Simulation summary

GGA-PBE run on Co4GePt (#187) finished: ΔEf = 0.03 eV per atom
DFT-LDA run on Sc5AlN6 (R32) (remark: doubtful: it includes the strain energy of another functional's geometry) finished: ΔEf = -2.10 eV per atom
GGA-PBEsol run on MgDy (#221) finished: D(E) averaged from about 0.2 eV below to about 0.2 eV above EF = 8.595 states/eV per atom, average Fermi velocity = 0.425 10⁵ m/s, near-EF spin polarization = -85.78 %, maximum local spin moment = 4.636 μB [experimental value: ordered moment 6 μB (powder, for Dy, neutron diffraction)]
MACE-MPA-0 (machine-learned potential) run on TiMoIr3Co3 (#6) finished: ΔEf = -0.31 eV per atom